First-principles data

Compound, Space group, measured, Theory, Result
tetragonal B2Ta2W, No. 127, -, r2SCAN, density 15.50 g/cm³; cohesive energy 7.98 eV/atom; states at Fermi level 0.19 per eV per atom
Mn4FePt5, P4/mmm, -, r2SCAN, volume 15 Å³/atom
rhombohedral mercury(II) telluride (HgTe), No. 166, -, "the learned potential PET-MAD, at its own relaxed structure and not DFT's", "volume, as a learned potential alone relaxes it 37.63 Å³ per atom; formation energy, as a learned potential alone relaxes it -0.023 eV per atom; energy above rivals, as a learned potential alone relaxes it 191 meV per atom"
antifluorite dirubidium oxide, -, volume 25.52 Å³/atom (diffraction), HSE06, volume 26 Å³/atom